According to rVV10, AtO₂Sb in Cmcm (+2% equibiaxial strain in (001)) has a volume per atom of 22 Å^3/atom.
At the HSE06+D3(BJ) level, TaF4 in I4/mmm (-2% biaxial strain in the (001) plane) (remark: without LO-TO splitting) shows a highest-frequency Γ mode without LO–TO splitting of 664 cm-1.
At the r2SCAN meta-GGA level, Mg₃S₂Se in Cmcm shows a direction-averaged optical dielectric constant of 5.219 and a static refractive index n(0) averaged over directions of 2.285.
According to DFT (PBEsol), Pd4Si in Cmmm has an electronic DOS in a window of about ±0.2 eV centered on the Fermi energy of 0.438 states/eV per atom, a polycrystalline shear modulus in the Voigt-Reuss-Hill approximation of 60.85 GPa, a modulus of elasticity (Hill average) of 164.8 GPa, a directionally averaged bare plasma frequency of 5.294 eV, a ⟨ρλ⟩ (orientational average) of 11.54 10⁻¹⁶ Ω m² and a Poisson's ratio from the Hill-averaged bulk and shear moduli of 0.354. Experimentally, Pd4Si (amorphous) has a shear modulus of 35 GPa, a Young's modulus of 88 GPa and a Poisson's ratio of 0.4.
According to MACE-MPA-0+D3(BJ) (machine-learned potential), Mg2CdZn3S6 in P3m1 (remark: without LO-TO splitting) has a highest-frequency Γ mode without LO–TO splitting of 382 cm-1.
According to r2SCAN meta-GGA, C₂NNbW₂ in Amm2 has an electronic DOS in a window of about ±0.2 eV centered on the Fermi energy of 0.118 states/eV per atom, a directionally averaged bare plasma frequency of 2.037 eV and a ⟨ρλ⟩ (orientational average) of 47.98 10⁻¹⁶ Ω m².
At the HSE06 hybrid DFT level, CPbSiSn in R3m shows an electronic DOS in a window of about ±0.2 eV centered on the Fermi energy of 0.267 states/eV per atom and an avg. Fermi velocity vF of 9.599 10⁵ m/s.
At the CHGNet 0.3.0 (machine-learned potential) level, In₂RhY in Cmcm (-0.8% equibiaxial strain in (100)) shows a volume per atom of 22 Å^3/atom.
At the MACE-MPA-0 (machine-learned potential) level, CdCu₂SeSnTe₃ in Cm (-1.5% [010] uniaxial strain) shows a volume per atom of 30 Å^3/atom.
At the DFT (PBEsol) level, AsSbSr in P3m1 shows a volume per atom of 29 Å^3/atom.
At the PET-OMAD-S+D3(BJ) (machine-learned potential) level, AsBr₃Sr₃ in Pm3̄m shows an enthalpy of formation of -2.0 eV/atom.
At the r2SCAN meta-GGA level, BiSbO₄ (bismuth antimonate) in I4₁/a shows an electron effective mass m* of 0.72 m_0.
According to DFT (PBEsol), ordered Sc₀.₅Al₀.₅N in P4/mmm (under 1.5 GPa pressure) has a volume per atom of 10 Å^3/atom.
According to r2SCAN meta-GGA, Pd₂ScZn₂ in C2/m has an enthalpy of formation of -0.7 eV/atom.
At the r2SCAN meta-GGA level, As₃Cd₄Cs in P4/mmm shows a volume per atom of 28 Å^3/atom. Measurements on it find a volume of 27.29 Å³/atom (200 K, diffraction).
According to PET-OMat-S (machine-learned potential), ZnO in F-43m (+3.38% shear strain between [001] and [110]) has an average lattice thermal conductivity at 300 K of 50.61 W/(m·K) and a κl,avg (300 K, no isotope scattering) of 55.62 W/(m·K). In the lab, unstrained ZnO (wurtzite, P63mc) shows a thermal conductivity of 60 W/(m K) (300 K).
At the DFT-LDA level, RhCu3 in Pmmm (on the lattice of AuCu3) shows a magnetization M of 0.0 μB per atom.
According to HSE06 hybrid DFT, NbSiW in Pnma has a lowest zone-center optical phonon frequency (negative if imaginary) of 99.01 cm-1.
According to r2SCAN meta-GGA, Al₂As₇Ga₂In₃ in I4̄m2 has a lowest zone-center optical phonon frequency (negative if imaginary) of 40.84 cm-1.
At the MACE-MPA-0 (machine-learned potential) level, ordered Cd₀.₂Zn₀.₈O in I4̄m2 shows a lowest zone-center optical phonon frequency (negative if imaginary) of 59.78 cm-1.
At the vdW-DF3-opt2 level, Cl₂SSr₂ in R3̄m shows an enthalpy of formation of -2.5 eV/atom.
At the rMS-RPBEl level, AlNb₂W in P4/mmm shows an electronic DOS in a window of about ±0.4 eV centered on the Fermi energy of 0.713 states/eV per atom.
At the r2SCAN+SOC level, AsBi₂Ga₄Sb in I4̄ shows a volume per atom of 29 Å^3/atom.
According to DFT (PBEsol), Cu3VS3Se in R3m (+0.75% uniaxial strain along [11-20]) has a strain energy of 0.206 meV per atom and a σ (uniaxial, tension positive) of 0.458 GPa.
At the DFT (PBEsol) level, As₄HgIn₄O in R3m shows a lowest zone-center optical phonon frequency (negative if imaginary) of -40.93 cm-1.
According to PET-OMAD-S (machine-learned potential), SnTiO3 in P21/m has a B0 of 45 GPa. Experiment gives SnTiO3 (R-3) a bulk modulus of 23 GPa (synchrotron powder diffraction in a diamond anvil cell to 19 GPa).
According to OFR2, PtTe in R3m has a volume per atom of 22 Å^3/atom. When PtTe (P63/mmc) is measured, the volume is 19.93 Å³/atom (diffraction).
According to HSE12s, Ba2Ag2Al in Immm (remark: without LO-TO splitting) has a highest-frequency Γ mode without LO–TO splitting of 204 cm-1.
At the DFT (PBEsol) level, NbTi₂ in Fd3̄m shows a ⟨ρλ⟩ (orientational average) of 7.879 10⁻¹⁶ Ω m².
At the MS0 level, AgO₂Y₂ in I4/mmm shows an electronic DOS in a window of about ±0.2 eV centered on the Fermi energy of 0.177 states/eV per atom.
At the DFT (PBEsol) level, BaN₂Si in I4̄2d (+1.6% equibiaxial strain in (110)) shows a strain energy of 3.118 meV per atom and an average in-plane stress (tensile positive) of 2.165 GPa.
According to DFT (PBEsol), Al₆Ni₃Rh in Amm2 has a speed of sound (longitudinal, polycrystalline) of 6.404 km s⁻¹, a S-wave velocity of the polycrystalline material of 3.196 km s⁻¹ and an elastic-constant Debye temperature TD of 456.0 K.